First-principles data

Task: estimate the TASK result for KSePTe (Cc) (remark: doubtful).
Answer: electron effective mass 1.25 mₑ

Task: estimate the HISS result for Nb3CN2 (Amm2).
Answer: computed energy band gap 0.00 eV

Task: estimate the r2SCAN+D3(BJ)+SOC result for famatinite Cu3SbS4 (I-42m) (+2% uniaxial strain along [100], other dimensions held).
Answer: near-Fermi-level density of states (DOS, window half-width ≈ 0.2 eV) 0.151 states/eV per atom, E_strained − E_unstrained 2.433 meV/atom and uniaxial stress (+ tensile, − compressive) 2.042 GPa

Q: What does HSE12s give for Ta3In (P4/mmm)?
A: The volume is 18.7 A^3/atom.

Task: estimate the HSE06 result for AlNiP (P-6m2).
Answer: volume 13.2 A^3/atom

Task: estimate the PBEsol+DMFT result for NiNb (P2_1/m).
Answer: computed energy band gap 0.00 eV

Q: What does HISS give for CaAgCdSi2 (I-4m2) (remark: without LO-TO splitting)?
A: The highest phonon wavenumber at q = 0 (without LO–TO splitting) is 484 cm-1.

Task: estimate the Stillinger-Weber (force field) result for Cd6ZnSe7 (R3m).
Answer: volume 26.9 A^3/atom

Task: estimate the OFR2 result for HfIn2Ga (I-4m2) (on the lattice of HfIn2Al).
Answer: near-Fermi-level density of states (DOS, window half-width ≈ 0.2 eV) 0.325 states/eV per atom and average Fermi velocity 6.997 10⁵ m/s

Task: estimate the PBEsol result for Hf2V3Cu (R-3m) (remark: doubtful).
Answer: e-ph resistivity at room temperature (I ∥ ab) 78.74 micro-ohm cm, c-axis ρe-ph at room temperature 97.66 micro-ohm cm, electron-phonon interaction constant lambda 0.970 and electron MFP at room temperature 1.391 nm

Q: What does PBEsol give for rubidium hydrosulfide (RbHS) (I4/m)?
A: The volume is 21.7 A^3/atom.

Q: What does r2SCAN give for RbKZnO2 (I4mm)?
A: The direction-averaged hole mass mh (harmonic mean) is 2.294 mₑ.

Task: estimate the HISS result for Ca4Zr3O10 (I4/mmm).
Answer: electron effective mass 0.52 mₑ

Q: What does PET-OMAD-S (machine-learned potential) give for V2AuC (R3m)?
A: The bulk modulus K is 198 GPa.

Task: estimate the rMS-RPBEl result for MgZnO2 (P4/nmm) (-1.5% uniaxial strain along [100]).
Answer: E_strained − E_unstrained 1.393 meV/atom and uniaxial stress (+ tensile, − compressive) -3.275 GPa

Q: What does HSE06 give for Ti2Se3 (R-3c)?
A: The volume is 20.9 A^3/atom.

Q: What does PET-OMat-S (machine-learned potential) give for dimanganese antimonide (Mn2Sb) (P4/nmm) (remark: not the ground state)?
A: The volume is 16.8 A^3/atom.
As measured, it has a volume of 18.17 Å³/atom (diffraction).

Q: What does rVV10 give for platinum disulfide (PtS2) (C2/m)?
A: The unit-cell edge length a is 6.252 angstrom, the unit cell dimension b is 3.609 angstrom, the c-axis length is 10.72 angstrom, the mass density is 7.256 g/cm³, the average nearest-neighbor distance is 2.430 angstrom and the mean separation ⟨d⟩ between sulfur and its 3 closest neighbors is 2.431 angstrom.
Measurements on PtS2 (hexagonal, P-3m1) find a density of 7.66 g/cm³ (powder).

Task: estimate the AM05 result for LaPt2CuSi2 (P-3m1) (remark: doubtful: it includes the strain energy of another functional's geometry).
Answer: formation energy -0.86 eV/atom

Task: estimate the DSH result for BaZnOSe (Cmcm) (on the lattice of BaZnOS).
Answer: computed direct band gap 3.830 eV

Q: What does HSE06 give for Ag3Ga (Pm-3m)?
A: The computed energy band gap is 0.00 eV.

Q: What does LDA give for Mg3ZnS3Te (Pm)?
A: The direction-averaged hole mass mh (harmonic mean) is 0.370 mₑ.

Q: What does RPA@r2SCAN give for MgZrIrAl (F-43m)?
A: The formation energy is -0.69 eV/atom.

Q: What does r2SCAN+D3(BJ) give for Cs3RbTeHI (I4mm) (remark: doubtful: it includes the strain energy of another functional's geometry)?
A: The formation energy is -1.16 eV/atom.